Relaxed structures from a DFT study of interstitial C in MoSi2 (P6222)

They can include metastable forms and reference structures, such as a clean host or a free molecule. Learned potentials proposed many of the starting structures, and made any amorphous part.

A periodic cell (CMo24Si48), relaxed in HSE06 with forces of up to 0.13 eV/Å left:
73
Lattice="0 -7.9397 -6.5772 0 -7.9397 6.5772 -9.1679 0 -6.5772" pbc="T T T"
Si -8.085 -8.58 -10.992
Si -5.742 -8.588 -8.76
Si -8.021 -7.273 -8.794
Mo -5.757 -5.95 -8.761
Si -8.002 -4.617 -8.778
Mo -8.075 -9.909 -8.695
Mo -2.318 -7.882 -6.652
Si -9.16 -1.229 -6.685
Si -6.901 -13.206 -6.583
Si -6.87 -10.599 -6.564
Si -4.598 -9.228 -6.58
Mo -6.895 -7.923 -6.554
Si -9.161 -6.601 -6.565
Si -4.601 -6.631 -6.575
Si -6.903 -5.264 -6.576
Mo -4.61 -3.975 -6.554
Si -6.907 -2.67 -6.581
Mo -1.167 -9.919 -4.74
Si -5.763 -15.218 -4.388
Mo -8.022 -13.877 -4.384
Si -5.745 -12.555 -4.386
Si -8 -11.253 -4.362
Si -3.423 -11.252 -4.418
Mo -5.725 -9.921 -4.384
Si -8.046 -8.558 -4.361
Si -3.431 -8.595 -4.414
Si -5.715 -7.284 -4.383
Si -1.15 -7.329 -4.413
Mo -3.471 -5.955 -4.383
Mo -8.038 -5.936 -4.382
Si -5.791 -4.612 -4.382
Si -1.198 -4.635 -4.383
Si -8.076 -3.301 -4.417
Si -3.462 -3.336 -4.364
Mo -5.786 -1.974 -4.385
C -1.202 -9.897 -2.711
Si -3.51 -15.218 -2.199
Mo -1.155 -13.867 -2.223
Si -3.482 -12.555 -2.213
Si -5.769 -11.25 -2.184
Mo -8.028 -9.904 -2.21
Si -5.718 -8.586 -2.19
Si -8.06 -7.262 -2.193
Si -3.47 -7.309 -2.202
Mo -1.187 -5.969 -2.225
Mo -5.755 -5.949 -2.196
Si -8.037 -4.593 -2.202
Si -3.45 -4.635 -2.194
Si -5.795 -3.308 -2.194
Si -1.19 -3.321 -2.219
Mo -3.484 -1.992 -2.21
Mo -3.447 -9.925 -2.108
Si -1.28 -11.456 -1.938
Si -1.038 -8.365 -1.91
Mo -0.019 -4.014 -0.075
Si -2.342 -2.724 -0.107
Si -0.014 -14.552 0.014
Si -2.346 -13.232 0.008
Si -4.637 -9.231 0.017
Mo -6.89 -7.918 -0.016
Si -4.604 -6.627 -0.006
Si -2.325 -5.282 0.015
Mo -4.615 -3.974 -0.019
Mo -0.007 -11.919 0.074
Si -2.335 -10.582 0.099
Si 0.001 -9.26 0.105
Mo -2.332 -7.909 0.081
Mo -1.17 -9.916 2.22
Si -3.51 -8.579 2.218
Si -1.141 -7.259 2.195
Mo -3.49 -5.952 2.197
Si -1.188 -4.565 2.165
Si -1.154 -8.575 4.36

A periodic cell (CMo24Si48, charge +2), relaxed in DD-RSH-CAM:
73
Lattice="0 -7.9397 -6.5772 0 -7.9397 6.5772 -9.1679 0 -6.5772" pbc="T T T"
C -6.88 -7.94 -11.453
Si -8.311 -8.644 -10.735
Si -8.002 -4.625 -8.809
Mo -8.04 -9.961 -8.731
Si -5.727 -8.629 -8.713
Si -8.029 -7.252 -8.712
Mo -5.717 -5.924 -8.731
Si -6.856 -13.199 -6.664
Si -6.896 -2.681 -6.663
Mo -9.157 -11.954 -6.573
Si -6.857 -10.63 -6.587
Si -4.577 -9.251 -6.591
Mo -2.303 -7.952 -6.604
Mo -6.874 -7.94 -6.577
Si -4.569 -6.644 -6.592
Si -6.893 -5.253 -6.587
Si -9.166 -1.292 -6.634
Mo -7.967 -13.988 -4.434
Si -5.73 -12.585 -4.429
Si -7.992 -11.278 -4.419
Si -3.431 -11.264 -4.421
Mo -5.723 -9.935 -4.421
Mo -1.162 -9.94 -4.432
Si -8.037 -8.603 -4.429
Si -3.456 -8.59 -4.414
Si -5.717 -7.277 -4.43
Si -1.17 -7.261 -4.443
Mo -3.432 -5.953 -4.421
Mo -8.032 -5.944 -4.419
Si -5.763 -4.601 -4.418
Si -1.176 -4.618 -4.41
Si -8.024 -3.296 -4.431
Si -3.41 -3.321 -4.413
Mo -5.792 -1.894 -4.439
Si -5.445 -15.174 -4.164
Mo -8.036 -9.944 -2.263
Si -5.65 -8.589 -2.297
Si -8.107 -7.296 -2.297
Mo -5.722 -5.94 -2.263
Si -3.438 -15.229 -2.203
Mo -1.171 -13.9 -2.235
Si -3.418 -12.55 -2.203
Si -5.745 -11.253 -2.232
Si -1.171 -11.273 -2.204
Mo -3.417 -9.923 -2.234
Si -1.153 -8.594 -2.202
Si -3.453 -7.277 -2.227
Mo -1.133 -5.963 -2.239
Si -8.013 -4.631 -2.232
Si -3.423 -4.618 -2.234
Si -5.755 -3.318 -2.233
Si -1.167 -3.326 -2.235
Mo -3.457 -1.981 -2.239
Mo -6.874 -7.941 -0.278
Si -0.014 -14.616 -0.068
Si -4.568 -9.206 -0.067
Si -4.583 -6.651 -0.058
Si -2.3 -5.273 -0.053
Si -2.282 -2.669 -0.054
Si -2.3 -13.213 -0.028
Mo -4.592 -11.869 0.004
Si -2.283 -10.608 -0.028
Si -0.014 -9.237 -0.015
Mo -2.277 -7.93 -0.025
Si -0.006 -6.631 -0.013
Mo -4.572 -3.966 -0.043
Mo -0.009 -3.976 -0.043
Si -3.417 -8.619 2.136
Mo -3.426 -5.94 2.145
Mo -1.155 -9.926 2.155
Si -1.129 -7.292 2.162
Si -1.155 -4.616 2.158
Si -1.135 -8.608 4.352

A periodic cell (CMo24Si48, charge +1, net moment 1 μB), relaxed in DD-RSH-CAM:
73
Lattice="0 -7.9397 -6.5772 0 -7.9397 6.5772 -9.1679 0 -6.5772" pbc="T T T"
Si -8.084 -8.591 -10.934
Mo -8.045 -9.948 -8.775
Si -5.733 -8.592 -8.771
Si -8.1 -7.341 -8.699
Mo -5.726 -5.955 -8.729
Si -7.986 -4.586 -8.698
Si -6.736 -12.998 -6.851
Mo -9.146 -11.956 -6.563
Mo -4.593 -11.905 -6.572
Si -6.894 -10.562 -6.557
Si -4.608 -9.251 -6.583
Mo -6.893 -7.955 -6.573
Mo -2.315 -7.964 -6.573
Si -4.579 -6.646 -6.58
Si -6.887 -5.283 -6.569
Mo -4.584 -3.971 -6.566
Si -6.873 -2.681 -6.588
C -8.025 -13.91 -6.118
Si -5.779 -12.573 -4.366
Si -7.992 -11.274 -4.357
Si -3.454 -11.264 -4.371
Mo -1.183 -9.952 -4.383
Mo -5.729 -9.918 -4.384
Si -8.057 -8.619 -4.405
Si -3.456 -8.607 -4.37
Si -5.715 -7.308 -4.414
Si -1.132 -7.297 -4.368
Mo -8.04 -5.964 -4.424
Mo -3.441 -5.973 -4.4
Si -5.759 -4.614 -4.406
Si -8.022 -3.31 -4.406
Si -3.434 -3.332 -4.392
Mo -5.756 -1.971 -4.409
Si -5.724 -15.217 -4.348
Si -1.194 -4.652 -4.342
Mo -8.045 -13.9 -4.137
Mo -1.188 -13.915 -2.262
Si -8.022 -7.306 -2.29
Mo -5.724 -5.956 -2.268
Si -8.062 -4.626 -2.288
Si -3.487 -15.241 -2.207
Si -3.439 -12.581 -2.188
Si -5.752 -11.26 -2.194
Si -1.193 -11.273 -2.188
Mo -8.04 -9.927 -2.2
Mo -3.455 -9.936 -2.182
Si -5.72 -8.602 -2.19
Si -1.162 -8.611 -2.193
Si -3.476 -7.291 -2.189
Mo -1.19 -5.977 -2.152
Si -3.429 -4.631 -2.207
Si -5.763 -3.295 -2.229
Si -1.181 -3.338 -2.193
Mo -3.457 -1.996 -2.209
Si -0.167 -14.805 -0.264
Si -2.294 -13.228 0.003
Si -2.3 -10.629 0.001
Si -4.609 -9.244 -0.001
Si -0.035 -9.248 -0.012
Mo -2.324 -7.958 0.01
Mo -6.923 -7.931 -0.003
Si -4.615 -6.644 0.002
Si -0.023 -6.648 0.01
Si -2.331 -5.285 -0.003
Mo -0.016 -3.974 0.005
Si -2.3 -2.68 -0.006
Si -0.014 -1.368 0.021
Mo -1.157 -9.957 2.166
Si -3.479 -8.598 2.185
Si -1.153 -7.316 2.171
Mo -3.47 -5.957 2.179
Si -1.196 -4.623 2.166
Si -1.151 -8.636 4.352

A periodic cell (CMo24Si48, charge -2), relaxed in DD-RSH-CAM with forces of up to 0.10 eV/Å left:
73
Lattice="0 -7.9397 -6.5772 0 -7.9397 6.5772 -9.1679 0 -6.5772" pbc="T T T"
Si -8.062 -8.526 -10.92
Mo -8.02 -9.894 -8.769
Si -5.701 -8.563 -8.763
Si -8.053 -7.243 -8.765
Mo -5.715 -5.958 -8.779
Si -7.996 -4.567 -8.76
Si -9.162 -14.505 -6.562
Mo -4.583 -11.887 -6.593
Si -6.875 -10.586 -6.59
Si -4.573 -9.212 -6.594
Mo -6.869 -7.913 -6.591
Mo -2.285 -7.895 -6.576
Si -4.555 -6.611 -6.61
Si -6.876 -5.271 -6.606
Mo -9.136 -3.909 -6.558
Si -9.146 -1.229 -6.576
Si -6.888 -13.173 -6.536
Si -6.828 -2.728 -6.489
Si -5.727 -7.22 -4.464
Si -5.748 -12.54 -4.389
Si -8.042 -11.251 -4.409
Si -3.419 -11.227 -4.399
Mo -5.708 -9.906 -4.447
Mo -1.145 -9.883 -4.384
Si -8.052 -8.556 -4.409
Si -3.441 -8.562 -4.389
Si -1.146 -7.238 -4.38
Mo -8.018 -5.915 -4.407
Mo -3.454 -5.932 -4.39
Si -5.736 -4.593 -4.378
Si -1.166 -4.579 -4.378
Si -8.018 -3.273 -4.351
Si -3.432 -3.283 -4.399
Mo -5.71 -1.971 -4.351
Si -5.678 -15.171 -4.332
Mo -8.104 -13.787 -4.312
Si -5.619 -8.552 -2.406
Mo -8.071 -9.962 -2.341
Si -3.438 -15.216 -2.221
Mo -1.141 -13.863 -2.205
Si -3.401 -12.543 -2.202
Si -5.748 -11.266 -2.247
Si -1.173 -11.228 -2.201
Mo -3.411 -9.906 -2.206
Si -1.133 -8.552 -2.186
Si -8.033 -7.266 -2.166
Si -3.45 -7.248 -2.161
Mo -5.744 -5.972 -2.214
Mo -1.167 -5.916 -2.175
Si -8 -4.607 -2.186
Si -3.405 -4.59 -2.2
Si -5.753 -3.306 -2.187
Si -1.141 -3.272 -2.216
Mo -3.425 -1.949 -2.188
C -6.496 -9.294 -1.037
Si -4.773 -9.243 -0.084
Si -2.293 -13.181 0
Mo -4.582 -11.922 -0.026
Mo -0.007 -11.873 -0.021
Si -2.31 -10.566 -0.02
Si -0.013 -9.201 -0.01
Mo -2.257 -7.875 0.004
Si -4.579 -6.642 0.01
Si -0.007 -6.609 0.001
Si -2.3 -5.24 -0.008
Si -2.259 -2.632 -0.016
Mo -6.892 -7.703 0.236
Mo -1.193 -9.885 2.135
Si -3.458 -8.582 2.135
Si -1.136 -7.254 2.192
Mo -3.423 -5.908 2.189
Si -1.154 -4.586 2.179
Si -1.115 -8.572 4.376

A periodic cell (CMo24Si48, charge +4), relaxed in DD-RSH-CAM with forces of up to 0.18 eV/Å left:
73
Lattice="0 -7.9397 -6.5772 0 -7.9397 6.5772 -9.1679 0 -6.5772" pbc="T T T"
Si -8.038 -8.611 -10.96
Mo -8.026 -9.935 -8.755
Si -5.716 -8.658 -8.651
Si -8.051 -7.303 -8.74
Mo -5.729 -5.956 -8.678
Si -7.997 -4.615 -8.743
Si -6.968 -13.213 -6.823
Mo -9.142 -11.943 -6.566
Si -6.866 -10.634 -6.573
Si -4.571 -9.258 -6.554
Mo -6.881 -7.955 -6.552
Mo -2.274 -7.944 -6.569
Si -9.167 -6.632 -6.579
Si -4.561 -6.645 -6.556
Si -6.896 -5.265 -6.557
Mo -4.578 -3.954 -6.552
Si -6.885 -2.653 -6.555
C -5.758 -13.916 -5.47
Mo -7.922 -13.931 -4.368
Si -7.995 -11.266 -4.378
Si -3.423 -11.239 -4.39
Mo -5.713 -9.971 -4.4
Mo -1.147 -9.925 -4.392
Si -8.043 -8.599 -4.385
Si -3.438 -8.614 -4.404
Si -5.711 -7.299 -4.413
Si -1.111 -7.29 -4.386
Mo -8.035 -5.952 -4.4
Mo -3.426 -5.955 -4.402
Si -5.749 -4.611 -4.412
Si -1.159 -4.621 -4.387
Si -8.024 -3.296 -4.407
Si -3.417 -3.31 -4.386
Mo -5.75 -1.936 -4.399
Si -5.775 -15.309 -4.127
Si -5.684 -12.484 -4.136
Si -3.406 -7.31 -2.299
Mo -5.73 -5.954 -2.286
Si -8.06 -4.598 -2.299
Si -3.465 -15.235 -2.169
Mo -1.167 -13.895 -2.217
Si -3.415 -12.55 -2.164
Si -1.178 -11.252 -2.188
Mo -8.002 -9.913 -2.189
Mo -3.437 -9.916 -2.178
Si -5.7 -8.578 -2.22
Si -1.12 -8.6 -2.186
Si -8.065 -7.29 -2.218
Mo -1.132 -5.955 -2.217
Si -3.401 -4.62 -2.219
Si -5.765 -3.332 -2.223
Si -1.161 -3.319 -2.202
Mo -3.459 -1.996 -2.189
Si -5.747 -11.195 -2.079
Si -4.486 -6.63 -0.241
Si -0.011 -14.557 -0.006
Si -2.291 -13.216 -0.001
Si -2.285 -10.614 0.008
Si -4.593 -9.215 0.002
Si -0.005 -9.236 0.007
Mo -2.315 -7.907 0.011
Mo -6.852 -7.824 -0.016
Si -2.278 -5.289 -0.007
Mo -4.606 -4.077 -0.02
Mo -0.015 -3.963 0.005
Si -2.28 -2.679 -0.014
Si -0.008 -1.29 -0.013
Mo -1.147 -9.924 2.186
Si -3.465 -8.585 2.199
Si -1.132 -7.29 2.189
Mo -3.541 -5.918 2.202
Si -1.182 -4.619 2.192
Si -1.136 -8.593 4.378

A periodic cell (CMo24Si48, charge -1, net moment 1 μB), relaxed in DD-RSH-CAM:
73
Lattice="0 -7.9397 -6.5772 0 -7.9397 6.5772 -9.1679 0 -6.5772" pbc="T T T"
Si -8.083 -8.58 -10.995
Si -5.744 -8.591 -8.761
Si -8.028 -7.274 -8.798
Mo -5.756 -5.946 -8.768
Si -7.995 -4.618 -8.782
Mo -8.079 -9.911 -8.713
Mo -2.31 -7.876 -6.677
Si -9.152 -1.218 -6.7
Si -6.9 -13.203 -6.586
Si -6.869 -10.595 -6.576
Si -4.588 -9.213 -6.58
Mo -6.894 -7.918 -6.564
Si -9.162 -6.602 -6.57
Si -4.595 -6.623 -6.573
Si -6.9 -5.271 -6.579
Si -6.907 -2.679 -6.579
Mo -4.614 -4.001 -6.521
Mo -1.151 -9.92 -4.766
Si -5.764 -15.214 -4.386
Mo -8.027 -13.872 -4.386
Si -5.738 -12.545 -4.381
Si -7.999 -11.249 -4.367
Si -3.419 -11.217 -4.407
Mo -5.723 -9.919 -4.415
Si -8.036 -8.558 -4.369
Si -3.388 -8.641 -4.385
Si -5.703 -7.297 -4.383
Si -1.162 -7.337 -4.415
Mo -3.457 -5.972 -4.374
Mo -8.037 -5.943 -4.387
Si -5.795 -4.619 -4.377
Si -1.194 -4.647 -4.383
Si -8.073 -3.307 -4.423
Si -3.458 -3.348 -4.358
Mo -5.79 -1.974 -4.387
C -1.263 -9.876 -2.734
Si -3.512 -15.212 -2.203
Mo -1.153 -13.857 -2.231
Si -3.491 -12.551 -2.207
Si -5.752 -11.23 -2.177
Mo -8.015 -9.904 -2.213
Si -5.722 -8.609 -2.182
Si -8.052 -7.259 -2.197
Si -3.478 -7.326 -2.194
Mo -5.756 -5.951 -2.203
Mo -1.188 -5.972 -2.218
Si -8.042 -4.594 -2.204
Si -3.45 -4.643 -2.192
Si -5.793 -3.308 -2.196
Si -1.19 -3.327 -2.222
Mo -3.485 -1.994 -2.22
Mo -3.511 -9.931 -2.022
Si -1.287 -11.435 -1.943
Si -1.054 -8.368 -1.903
Mo -0.017 -4.018 -0.081
Si -2.338 -2.719 -0.119
Si -0.012 -14.543 0.01
Si -2.344 -13.24 0.005
Si -4.648 -9.223 0.04
Mo -6.894 -7.906 -0.01
Si -4.604 -6.619 -0.004
Si -2.325 -5.283 0.019
Mo -4.611 -3.973 -0.019
Mo -0.007 -11.916 0.071
Si -2.334 -10.594 0.112
Si -0.001 -9.26 0.098
Mo -2.334 -7.904 0.097
Mo -1.163 -9.92 2.222
Si -3.509 -8.578 2.223
Si -1.135 -7.255 2.196
Mo -3.491 -5.945 2.2
Si -1.189 -4.559 2.164
Si -1.149 -8.568 4.352

A periodic cell (CMo24Si48, charge +3, net moment 1 μB), relaxed in DD-RSH-CAM with forces of up to 0.30 eV/Å left:
73
Lattice="0 -7.9397 -6.5772 0 -7.9397 6.5772 -9.1679 0 -6.5772" pbc="T T T"
Si -8.039 -8.609 -10.956
Mo -8.031 -9.934 -8.754
Si -5.714 -8.655 -8.652
Si -8.056 -7.3 -8.741
Mo -5.732 -5.957 -8.672
Si -7.999 -4.618 -8.745
Si -6.942 -13.203 -6.815
Mo -9.14 -11.945 -6.566
Si -6.867 -10.634 -6.574
Si -4.568 -9.263 -6.559
Mo -2.276 -7.945 -6.569
Si -4.558 -6.649 -6.558
Si -6.897 -5.257 -6.557
Si -6.887 -2.638 -6.558
Mo -6.882 -7.959 -6.549
Mo -4.575 -3.946 -6.549
C -5.781 -13.939 -5.469
Mo -7.944 -13.931 -4.358
Si -7.995 -11.268 -4.381
Si -3.422 -11.25 -4.399
Mo -5.712 -9.979 -4.4
Mo -1.143 -9.924 -4.391
Si -8.048 -8.597 -4.383
Si -3.437 -8.617 -4.403
Si -5.708 -7.302 -4.415
Si -1.112 -7.291 -4.384
Mo -3.421 -5.957 -4.405
Mo -8.039 -5.949 -4.406
Si -5.75 -4.606 -4.412
Si -1.15 -4.628 -4.385
Si -8.025 -3.295 -4.405
Si -3.412 -3.311 -4.385
Mo -5.751 -1.936 -4.391
Si -5.763 -15.303 -4.127
Si -5.683 -12.504 -4.145
Si -3.409 -7.307 -2.292
Mo -5.734 -5.957 -2.29
Si -8.058 -4.602 -2.294
Si -3.461 -15.232 -2.17
Mo -1.158 -13.897 -2.211
Si -3.413 -12.55 -2.163
Si -1.176 -11.251 -2.184
Mo -8.006 -9.92 -2.202
Mo -3.434 -9.916 -2.179
Si -5.704 -8.583 -2.224
Si -1.123 -8.599 -2.179
Si -8.06 -7.289 -2.217
Mo -1.138 -5.954 -2.209
Si -3.399 -4.62 -2.22
Si -5.761 -3.33 -2.221
Si -1.163 -3.319 -2.203
Mo -3.448 -1.986 -2.199
Si -5.748 -11.201 -2.085
Si -4.505 -6.619 -0.233
Si -0.002 -14.561 -0.007
Si -2.288 -13.215 0
Si -2.285 -10.611 0.007
Si -4.595 -9.215 0.001
Si -0.006 -9.237 0.008
Mo -6.867 -7.861 -0.02
Mo -2.323 -7.905 0.014
Si -0.002 -6.632 -0.001
Si -2.294 -5.276 0
Mo -4.598 -4.016 -0.048
Mo -0.009 -3.96 0.001
Si -2.283 -2.675 -0.016
Si -0.006 -1.295 -0.016
Mo -1.145 -9.924 2.182
Si -3.466 -8.582 2.198
Si -1.135 -7.286 2.191
Mo -3.515 -5.939 2.224
Si -1.181 -4.621 2.192
Si -1.132 -8.593 4.376

A periodic cell (CMo24Si48, net moment 2 μB), relaxed in DD-RSH-CAM with forces of up to 0.11 eV/Å left:
73
Lattice="0 -7.9397 -6.5772 0 -7.9397 6.5772 -9.1679 0 -6.5772" pbc="T T T"
Si -8.083 -8.581 -10.991
Si -5.744 -8.59 -8.761
Si -8.019 -7.271 -8.794
Mo -5.757 -5.949 -8.76
Si -8.003 -4.618 -8.778
Mo -8.074 -9.91 -8.699
Si -9.159 -1.231 -6.684
Si -6.901 -13.207 -6.583
Mo -4.615 -11.912 -6.595
Si -6.871 -10.597 -6.566
Si -4.599 -9.229 -6.581
Mo -6.894 -7.922 -6.553
Mo -2.317 -7.886 -6.648
Si -9.161 -6.601 -6.566
Si -4.6 -6.63 -6.575
Si -6.903 -5.265 -6.576
Mo -4.61 -3.975 -6.552
Si -6.906 -2.669 -6.582
Si -9.167 -9.261 -6.474
Mo -1.166 -9.919 -4.736
Si -5.763 -15.217 -4.387
Mo -8.023 -13.876 -4.386
Si -5.744 -12.555 -4.385
Si -8.001 -11.252 -4.363
Si -3.425 -11.251 -4.416
Mo -5.726 -9.92 -4.386
Si -8.045 -8.558 -4.361
Si -3.431 -8.595 -4.413
Si -5.717 -7.283 -4.383
Si -1.151 -7.328 -4.411
Mo -3.471 -5.955 -4.384
Mo -8.039 -5.937 -4.383
Si -5.789 -4.613 -4.382
Si -1.196 -4.634 -4.383
Si -8.075 -3.301 -4.416
Si -3.463 -3.336 -4.364
Mo -5.786 -1.975 -4.387
C -1.203 -9.896 -2.712
Si -3.509 -15.218 -2.199
Mo -1.156 -13.872 -2.223
Si -3.484 -12.557 -2.213
Si -5.768 -11.248 -2.184
Mo -8.029 -9.905 -2.211
Si -5.719 -8.588 -2.191
Si -8.06 -7.262 -2.193
Si -3.47 -7.308 -2.201
Mo -1.187 -5.964 -2.224
Mo -5.755 -5.949 -2.197
Si -8.037 -4.594 -2.202
Si -3.451 -4.635 -2.194
Si -5.794 -3.307 -2.194
Si -1.188 -3.32 -2.218
Mo -3.483 -1.992 -2.211
Mo -3.449 -9.925 -2.11
Si -1.28 -11.459 -1.939
Si -1.038 -8.362 -1.911
Mo -0.02 -4.011 -0.071
Si -2.343 -2.722 -0.107
Si -0.013 -14.552 0.014
Si -2.345 -13.232 0.007
Si -4.637 -9.232 0.016
Mo -6.89 -7.919 -0.015
Si -4.603 -6.626 -0.006
Si -2.326 -5.283 0.015
Mo -0.006 -11.919 0.075
Si -2.335 -10.581 0.098
Mo -2.333 -7.91 0.082
Mo -1.171 -9.916 2.22
Si -3.509 -8.58 2.218
Si -1.143 -7.26 2.195
Mo -3.49 -5.953 2.195
Si -1.187 -4.566 2.168
Si -1.156 -8.576 4.361

A periodic cell (CMo24Si48), relaxed in DD-RSH-CAM with forces of up to 0.26 eV/Å left:
73
Lattice="0 -7.9397 -6.5772 0 -7.9397 6.5772 -9.1679 0 -6.5772" pbc="T T T"
Si -8.085 -8.544 -11.012
Mo -8.168 -9.92 -8.821
Si -5.729 -8.572 -8.768
Si -8.04 -7.271 -8.804
Mo -5.755 -5.943 -8.766
Si -7.997 -4.614 -8.779
Mo -2.305 -7.881 -6.67
Si -9.151 -1.22 -6.689
Si -6.901 -13.198 -6.59
Mo -4.615 -11.903 -6.6
Si -6.878 -10.588 -6.587
Si -4.587 -9.221 -6.584
Mo -6.899 -7.944 -6.596
Si -9.161 -6.608 -6.57
Si -4.592 -6.626 -6.571
Si -6.894 -5.266 -6.583
Si -6.899 -2.665 -6.58
Mo -4.614 -3.996 -6.512
Mo -1.126 -9.913 -4.72
Si -5.756 -15.204 -4.39
Mo -8.029 -13.865 -4.391
Si -5.74 -12.54 -4.383
Si -8.002 -11.246 -4.369
Si -3.419 -11.214 -4.399
Mo -5.722 -9.917 -4.416
Si -8.031 -8.569 -4.375
Si -3.38 -8.644 -4.384
Si -5.709 -7.303 -4.385
Si -1.167 -7.322 -4.41
Mo -8.026 -5.96 -4.397
Mo -3.458 -5.975 -4.371
Si -5.782 -4.633 -4.375
Si -1.189 -4.642 -4.385
Si -8.03 -3.35 -4.448
Si -3.451 -3.346 -4.351
Mo -5.794 -1.972 -4.354
C -1.262 -9.86 -2.71
Si -3.504 -15.215 -2.199
Mo -1.158 -13.864 -2.237
Si -3.505 -12.56 -2.202
Si -5.75 -11.227 -2.177
Mo -8.015 -9.906 -2.206
Si -5.722 -8.616 -2.179
Si -8.05 -7.265 -2.198
Si -3.486 -7.32 -2.191
Mo -5.755 -5.953 -2.195
Mo -1.185 -5.956 -2.21
Si -8.056 -4.607 -2.213
Si -3.445 -4.638 -2.188
Si -5.798 -3.328 -2.201
Si -1.187 -3.318 -2.215
Mo -3.47 -1.992 -2.215
Mo -3.504 -9.932 -2.004
Si -1.316 -11.444 -1.944
Si -1.073 -8.339 -1.903
Mo -0.011 -4.011 -0.057
Si -2.325 -2.711 -0.101
Si -0.012 -14.545 0.004
Si -2.342 -13.241 0.01
Si -4.647 -9.226 0.049
Mo -6.891 -7.91 -0.006
Si -4.603 -6.616 -0.001
Si -2.324 -5.276 0.019
Mo -0.004 -11.911 0.055
Si -2.334 -10.589 0.119
Si 0 -9.272 0.083
Mo -2.336 -7.904 0.101
Mo -1.157 -9.924 2.219
Si -3.505 -8.579 2.228
Si -1.133 -7.268 2.193
Mo -3.493 -5.942 2.204
Si -1.202 -4.573 2.166
Si -1.147 -8.575 4.354

A periodic cell (CMo24Si48, charge +1, net moment 1 μB), relaxed in HSE06 with forces of up to 0.11 eV/Å left:
73
Lattice="0 -7.9397 -6.5772 0 -7.9397 6.5772 -9.1679 0 -6.5772" pbc="T T T"
C -6.891 -7.933 -11.429
Si -8.309 -8.624 -10.693
Si -8.024 -4.629 -8.766
Mo -8.053 -9.961 -8.696
Si -5.743 -8.642 -8.67
Si -8.046 -7.258 -8.669
Mo -5.733 -5.937 -8.688
Si -6.878 -13.231 -6.622
Mo -4.591 -11.915 -6.576
Si -4.592 -9.257 -6.552
Mo -2.316 -7.959 -6.561
Si -4.583 -6.649 -6.557
Si -6.907 -2.679 -6.629
Si -6.874 -10.646 -6.549
Mo -6.89 -7.95 -6.532
Si -6.909 -5.254 -6.547
Mo -4.603 -3.941 -6.549
Mo -8.029 -13.943 -4.366
Si -5.766 -12.597 -4.389
Si -8.019 -11.291 -4.385
Si -3.444 -11.271 -4.385
Mo -5.737 -9.946 -4.384
Mo -1.161 -9.944 -4.393
Si -8.056 -8.611 -4.394
Si -3.466 -8.602 -4.375
Si -5.728 -7.286 -4.396
Si -1.186 -7.263 -4.401
Mo -8.052 -5.951 -4.381
Mo -3.444 -5.961 -4.394
Si -5.771 -4.606 -4.385
Si -1.185 -4.63 -4.373
Si -8.023 -3.3 -4.392
Si -3.431 -3.326 -4.379
Mo -5.775 -1.936 -4.398
Si -5.469 -15.207 -4.109
Si -5.659 -8.595 -2.269
Si -8.123 -7.307 -2.266
Si -3.455 -15.238 -2.164
Mo -1.188 -13.91 -2.197
Si -3.433 -12.559 -2.17
Si -5.764 -11.263 -2.196
Si -1.186 -11.282 -2.174
Mo -8.058 -9.957 -2.24
Mo -3.428 -9.931 -2.198
Si -1.165 -8.6 -2.165
Si -3.469 -7.28 -2.19
Mo -1.161 -5.973 -2.188
Mo -5.728 -5.942 -2.243
Si -8.022 -4.638 -2.194
Si -3.437 -4.627 -2.195
Si -5.766 -3.329 -2.195
Si -1.185 -3.333 -2.194
Mo -3.463 -1.988 -2.194
Mo -6.886 -7.956 -0.259
Si -0.019 -14.619 -0.025
Si -2.313 -13.218 0.008
Mo -0.01 -11.955 0.023
Si -2.3 -10.621 0.006
Si -4.587 -9.218 -0.031
Si -0.031 -9.249 0.019
Mo -2.297 -7.941 0.016
Si -4.606 -6.661 -0.021
Si -0.023 -6.643 0.027
Si -2.322 -5.279 -0.009
Mo -0.025 -3.982 0.004
Si -2.295 -2.679 -0.01
Si -0.008 -1.297 -0.019
Mo -1.173 -9.936 2.185
Si -3.434 -8.632 2.175
Si -1.151 -7.297 2.201
Mo -3.458 -5.95 2.184
Si -1.174 -4.625 2.194
Si -1.15 -8.618 4.39
